Mg2HgZnTe4 (magnesium mercury zinc telluride) (Pmm2, no. 25); r²SCAN+rVV10; atomic volume: 32.3 Å3/atom
thortveitite-type Cd2V2O7; r2SCAN; K0: 96 GPa
InAl3P2Bi2 (Amm2); PBEsol; atomic volume: 26.8 Å3/atom
Ir5Pt3 (P4/mmm); HISS; average DOS within approximately ±0.2 eV of the Fermi level: 0.849 states/eV per atom
Ti-Ta-Mo-Al compound TiTaMoAl (Pmmm, no. 47); PBEsol (remark: doubtful: it relaxed to a cell whose proportions differ from the given one's by over 8%); average DOS within approximately ±0.2 eV of the Fermi level: 0.851 states/eV per atom; Fermi velocity averaged over the Fermi surface: 3.308 10⁵ m/s; Voigt–Reuss–Hill shear modulus: 62.53 GPa; Hill Young's modulus EH: 168.0 GPa; polarization-averaged intraband plasma energy: 4.421 eV; direction-averaged ρλ: 10.06 10⁻¹⁶ Ω m²
AlAs (P42/mnm); r2SCAN; atomic volume: 23.9 Å3/atom [experiment: AlAs (F-43m): volume 22.67 Å³/atom (diffraction)]
VCrB4 (vanadium chromium boride) (Pmmm, no. 47); r2SCAN; average DOS within approximately ±0.4 eV of the Fermi level: 0.360 states/eV per atom; DOS spin polarization near EF: 4.40 %; highest zone-center phonon frequency of the computed cell: 936.0 1/cm; max. atomic spin moment ms: 1.988 μB; enthalpy of mixing ΔH_mix from the P6/mmm end members VB2 and CrB2: 1.142 meV atom⁻¹
BeCN2 (I-4m2, no. 119), (001) in-plane biaxial strain of +4.5%, no out-of-plane cell relaxation; PET-OMat-S (machine-learned potential); strain energy Es: 22.98 meV atom⁻¹; mean biaxial stress (tension positive): 7.698 GPa
Ba-Pt-Ga compound BaPt3Ga4 (P4/mmm, no. 123); PBEsol; bulk resistivity at room temperature: 24.9 micro-ohm cm
Ag2TlBiI4Br2 (P1); MACE-MPA-0+D3(BJ) (machine-learned potential) (remark: without LO-TO splitting); maximum zone-center phonon frequency (no LO-TO splitting): 142 1/cm
La-Rh-Pd compound La2RhPd (P4/mmm, no. 123); LDA; E_f: -0.66 eV per atom
ZrV2N (zirconium vanadium nitride) (P4/nmm, no. 129); PBEsol; min. optical phonon freq. at Γ (imag. as negative): 98.72 1/cm
GaAl2N3 (gallium aluminum nitride) (P3m1, no. 156), +1% (0001) biaxial strain; MS-PBEl; strain energy Es: 2.623 meV atom⁻¹; mean biaxial stress (tension positive): 4.334 GPa
PdO2 (P63mc), +1.5% biaxial strain in the (0001) plane; r²SCAN+D3(BJ) (remark: without LO-TO splitting); maximum zone-center phonon frequency (no LO-TO splitting): 594 1/cm
Mg4Bi2AsPO12 (Amm2, no. 38), under an applied pressure of 6 GPa; r²SCAN+D3(BJ); mean high-frequency relative permittivity: 3.452; zero-frequency electronic refractive index (directional average): 1.858
Cd2Si (cadmium silicide) (Fm-3m, no. 225); vdW-DF-C09; K0: 66 GPa